{"compound": "Ca3S2Se", "space_group": "P-3m1", "method": "PBEsol", "remark": "without LO-TO splitting", "ω_max(Γ) [cm-1]": 306}
{"compound": "Li2HgSe2", "space_group": "I4/mmm", "method": "PET-OMat-S (machine-learned potential)", "remark": "without LO-TO splitting", "ω_max(Γ) [cm-1]": 243}
{"compound": "rock salt hafnium nitride", "space_group": "Fm-3m", "system": "[001]–[110] shear strain: +5.4%", "method": "HSE06", "remark": "without LO-TO splitting", "ω_max(Γ) [cm-1]": 515}
{"compound": "CuTi2As3", "space_group": "P-4m2", "method": "HSE06", "remark": "without LO-TO splitting", "ω_max(Γ) [cm-1]": 298}
{"compound": "Sc2PBi", "space_group": "P63/mmc", "system": "under an applied pressure of 1 GPa", "method": "PBEsol", "remark": "without LO-TO splitting", "ω_max(Γ) [cm-1]": 345}
{"compound": "Ga2GeTe", "space_group": "I-42d", "method": "PET-MAD-S 1.6 (machine-learned potential)", "remark": "without LO-TO splitting", "ω_max(Γ) [cm-1]": 295}
{"compound": "CaReF6", "space_group": "R-3", "system": "+2% biaxial strain parallel to (11-20), zero out-of-plane strain", "method": "HSE06", "remark": "without LO-TO splitting", "ω_max(Γ) [cm-1]": 651}
{"compound": "gray tin (tin)", "system": "-0.5% isotropic strain within the (110) plane", "method": "LDA", "remark": "without LO-TO splitting", "ω_max(Γ) [cm-1]": 195, "measured": "Sn (diamond cubic (alpha-Sn), Fd-3m): highest zone-centre phonon = 198 cm⁻¹ (film, 300 K, Raman spectroscopy)"}
{"compound": "AsSeCl", "space_group": "R3m", "method": "PET-OMAD-S+D3(BJ) (machine-learned potential)", "remark": "without LO-TO splitting", "ω_max(Γ) [cm-1]": 287}
{"compound": "TaPt2", "space_group": "I4/mmm", "method": "optB86b-vdW", "remark": "without LO-TO splitting", "ω_max(Γ) [cm-1]": 177}
{"compound": "CdHg2S2Se", "space_group": "Cmc21", "method": "Stillinger-Weber (force field)", "remark": "without LO-TO splitting", "ω_max(Γ) [cm-1]": 354}
{"compound": "Cd2Al2Se3Te2", "space_group": "P-3m1", "system": "on the lattice of Mg2Al2Se3Te2", "method": "LDA+U", "remark": "without LO-TO splitting", "ω_max(Γ) [cm-1]": 462}
{"compound": "ordered Lu3Al0.5Ga0.5N", "space_group": "Fm-3m", "method": "r2SCAN", "remark": "without LO-TO splitting", "ω_max(Γ) [cm-1]": 473}
{"compound": "Y2ZnIn", "space_group": "Amm2", "method": "PET-MAD-S 1.6 (machine-learned potential)", "remark": "without LO-TO splitting", "ω_max(Γ) [cm-1]": 179}
{"compound": "Ti4Mg3", "space_group": "P6/mmm", "method": "r2SCAN", "remark": "without LO-TO splitting", "ω_max(Γ) [cm-1]": 481}
{"compound": "ordered Cs0.5Rb0.5AuTeSe2", "space_group": "C2", "system": "uniaxially strained by +1% along [100], zero transverse strain", "method": "r2SCAN", "remark": "without LO-TO splitting", "ω_max(Γ) [cm-1]": 229}
{"compound": "ordered In0.25Al0.75Sb0.75As0.25", "space_group": "P3m1", "method": "BEEF-vdW", "remark": "without LO-TO splitting", "ω_max(Γ) [cm-1]": 334}
{"compound": "2H-YCuO2", "space_group": "P63/mmc", "method": "r2SCAN", "remark": "without LO-TO splitting", "ω_max(Γ) [cm-1]": 733}
{"compound": "SnSSe", "space_group": "I41md", "system": "+1% uniaxial strain along [110]", "method": "r2SCAN", "remark": "without LO-TO splitting", "ω_max(Γ) [cm-1]": 304}
{"compound": "Y3Ru2Cu", "space_group": "P4/mmm", "method": "PBEsol", "remark": "without LO-TO splitting", "ω_max(Γ) [cm-1]": 212}
{"compound": "Ti2Rh", "space_group": "I4/mmm", "system": "-3.6% biaxial strain parallel to (001), zero out-of-plane strain", "method": "HISS", "remark": "without LO-TO splitting", "ω_max(Γ) [cm-1]": 411}
{"compound": "CoAlF6", "space_group": "R-3", "method": "PET-OMat-S (machine-learned potential)", "remark": "without LO-TO splitting", "ω_max(Γ) [cm-1]": 627}
{"compound": "VP4", "space_group": "C2/c", "method": "PBEsol", "remark": "without LO-TO splitting", "ω_max(Γ) [cm-1]": 502}
{"compound": "In3NbTe2", "space_group": "I4/mmm", "system": "with the lattice vectors of In3SbTe2", "method": "MACE-MPA-0 (machine-learned potential)", "remark": "without LO-TO splitting", "ω_max(Γ) [cm-1]": 168}
{"compound": "LiH (lithium hydride)", "space_group": "R3m", "system": "-1.5% isotropic strain within the (0001) plane", "method": "PBEsol", "remark": "without LO-TO splitting", "ω_max(Γ) [cm-1]": 1140, "measured": "unstrained LiH (Fm-3m): highest zone-centre phonon = 592.4 cm⁻¹"}
{"compound": "ordered Mg0.5Zn0.5S0.5Se0.5", "space_group": "P4/mmm", "method": "PBEsol", "remark": "without LO-TO splitting", "ω_max(Γ) [cm-1]": 265}
{"compound": "RhIr7", "space_group": "Fm-3m", "method": "PBEsol", "remark": "without LO-TO splitting", "ω_max(Γ) [cm-1]": 222}
{"compound": "BaAl2PbO6", "space_group": "R-3", "method": "PBEsol", "remark": "without LO-TO splitting", "ω_max(Γ) [cm-1]": 586}
{"compound": "1T-platinum disulfide", "system": "+3% isotropic strain within the (10-10) plane", "method": "optB88-vdW", "remark": "without LO-TO splitting", "ω_max(Γ) [cm-1]": 323, "measured": "PtS2 (P-3m1): highest zone-centre phonon = 343 cm⁻¹ (film, Raman)"}
{"compound": "Cd2Hg3Zn3S8", "space_group": "P3m1", "method": "PBEsol", "remark": "without LO-TO splitting", "ω_max(Γ) [cm-1]": 332}
{"compound": "Ag2CdSiTe4", "space_group": "I-42m", "system": "with the lattice vectors of Ag2CdGeTe4", "method": "PBEsol", "remark": "without LO-TO splitting", "ω_max(Γ) [cm-1]": 333}
{"compound": "IrPt", "space_group": "Pmma", "method": "HSEsol", "remark": "without LO-TO splitting", "ω_max(Γ) [cm-1]": 198}